| Formula | Symmetry | System | Theory | Remark | Result | observed |
|---|---|---|---|---|---|---|
| HfCu2BaSe4(0 0 1) slab | No. 23 | 8.5 Å thin film | HISS | - | IP 6.4 eV | - |
| Rb2MgCl2I2 | I4/mmm | (100) surface, 5.1 Å film | PBEsol | - | IP 5.8 eV | - |
| ZnMg11Ba | No. 2 | neutral Zn antisite on the Mg site (Zn_{Mg}) (next to 8 Mg and 2 Zn), calculated in a cell of 26 atoms | vdW-DF-cx | - | average DOS within approximately ±0.4 eV of the Fermi level 0.461 states/eV per atom | - |
| YNaSSe | No. 160 | P substituting for Se (P_{Se}), 1-in-7 replacement | PBEsol | doubtful: the moment doesn't fit the electron count, so bands are partly filled on this k-mesh | M_tot per cell 0.600 μB; largest atomic spin magnetic moment 0.246 μB | - |
| NiPtCoFe | No. 119 | - | HISS | doubtful: the cells may be in different spin or electronic states, so their differences needn't come from the stated change | average DOS within approximately ±0.2 eV of the Fermi level 0.288 states/eV per atom; spin polarization near the Fermi level -38.03 % | - |
| Mo2ZrSe4Te2 | - | neutral missing Mo atom (V_{Mo}) (next to 3 Se and 3 Te) in a sheet, calculated in a cell of 27 atoms | PBEsol | - | average DOS within approximately ±0.4 eV of the Fermi level 0.458 states/eV per atom | - |
| Pd4LaCa3 | No. 123 | Y substituting for La (Y_{La}), 1-in-4 replacement | r2SCAN | - | average DOS within approximately ±0.4 eV of the Fermi level 0.349 states/eV per atom | - |
| FeGa2Al6 | - | (10-10) film, about 12 Å thick (on the ordered crystal's own axes), with Tl for the outermost Al | PBEsol+DMFT | - | theoretical energy band gap 0.0 eV | - |
| GaPd4La | No. 65 | - | r2SCAN | - | unit-cell edge length a 5.608 Å; unit-cell parameter b 8.744 Å; c 4.440 Å | - |
| Al3CuCoRh(0 1 0) slab | No. 38 | 8.3 Å thin film | LDA | - | work function Φ 4.8 eV | - |
| Ba2CuO3 | Immm | Hf substituting for Cu, 1 in 5 | r2SCAN | - | unit-cell edge length a 3.754 Å; unit-cell parameter b 4.368 Å; c 13.26 Å; average nearest-neighbor distance at the 4-coordinate dopant site 2.009 Å; change in average atomic volume 6.517 % | - |
| beta-PbO2 | P42/mnm | Sr substituting for Pb, 1 in 8 | r2SCAN | - | unit-cell edge length a 4.999 Å; c 3.519 Å; average nearest-neighbor distance at the 6-coordinate dopant site 2.409 Å; change in average atomic volume 3.915 % | - |
| Ru9ZrHf2C3 | No. 164 | - | MS1 | - | average DOS within approximately ±0.4 eV of the Fermi level 0.298 states/eV per atom | - |
| YbHBr | No. 129 | - | PBEsol | - | elastic stiffness constant C44 15.65 GPa; polycrystalline Poisson's ratio ν (Hill average) 0.188; longitudinal wave speed cL in a polycrystal 2.474 km s⁻¹; transverse elastic wave velocity in the polycrystal 1.533 km s⁻¹; ΘD (elastic) 189.8 K | - |
| Zr7Sc | No. 71 | neutral missing Zr atom (V_{Zr}) (next to 2 Sc and 9 Zr), calculated in a cell of 24 atoms | SOGGA | - | average DOS within approximately ±0.4 eV of the Fermi level 1.214 states/eV per atom | - |
| Ag2CuAl | P4mm | Ga substituting for Al, 1 in 8 | optPBE-vdW | doubtful: it includes the strain energy of another functional's geometry | substitutional energy 0.4 eV | - |
| Tl6SI4 | No. 128 | - | LDA | - | theoretical max. energy gap near EF 1.668 eV; theoretical E_LUMO − E_HOMO 1.668 eV | band gap = 2.04 eV |
| PdBaN | No. 131 | O substituting for N (O_{N}), 1-in-8 replacement | r2SCAN | - | substitutional energy -3.0 eV | - |
| WIrCo2 | Cmcm | - | mBEEF | - | magnetic moment per atom 0.4 μB per atom | - |
| Ir2TaTi(1 1 0) slab | No. 123 | 4.1 Å thin film | HSE06 | - | work function Φ 4.4 eV | - |
| Ca5Sr3(11-20) slab | No. 166 | 6.0 Å thin film | HSE06 | - | theoretical energy band gap 0.0 eV | - |
| HfNb2TiO8 | Pm | F substituting for O (site 4 of 8), 1 in 16 | SOGGA11 | - | average DOS within approximately ±0.4 eV of the Fermi level 0.310 states/eV per atom | - |
| rock-salt indium monoselenide(0 0 1) slab | - | 17.4 Å thin film | TASK | - | work function Φ 4.0 eV | InSe (R3m): work function = 4.5 eV ((001) face, XPS secondary-electron cutoff) |
| AlNiCoNb(1 1 0) slab | No. 216 | 8.3 Å thin film | PET-OMat-S (machine-learned potential) | - | surface energy per unit area 1.8 J/m^2 | - |
| Zr8Au | I4/mmm | (100) surface, 9.6 Å film | r2SCAN | - | work function Φ 3.4 eV | - |
| CrGeO4(1 0 0) slab | No. 109 | 9.3 Å thin film | HSE03 | - | IP 7.2 eV | - |
| SnZrS2Se2 | No. 2 | Al substituting for Sn (Al_{Sn}), 1-in-4 replacement | r2SCAN+rVV10 | - | substitutional energy -0.7 eV | - |
| PtSeTe | No. 11 | - | r2SCAN | - | average DOS within approximately ±0.4 eV of the Fermi level 0.323 states/eV per atom | - |
| Al5CoNi | No. 123 | - | r2SCAN | - | reflectivity at 589 nm 54.97 %; refractive index at 589 nm 2.851; optical constant k at λ = 589 nm 3.240; refractive index at 193 nm 1.049; optical constant k at λ = 193 nm 2.430 | - |
| TiRbKBrCl5 | No. 44 | - | SOGGA | - | theoretical energy band gap 1.8 eV | - |
| SnZrHf(10-10) slab | No. 189 | 20.0 Å thin film | r2SCAN | - | surface energy per unit area 1.9 J/m^2 | - |
| GaIn2Mg6 | No. 189 | - | HSE06 | - | theoretical energy band gap 0.0 eV | - |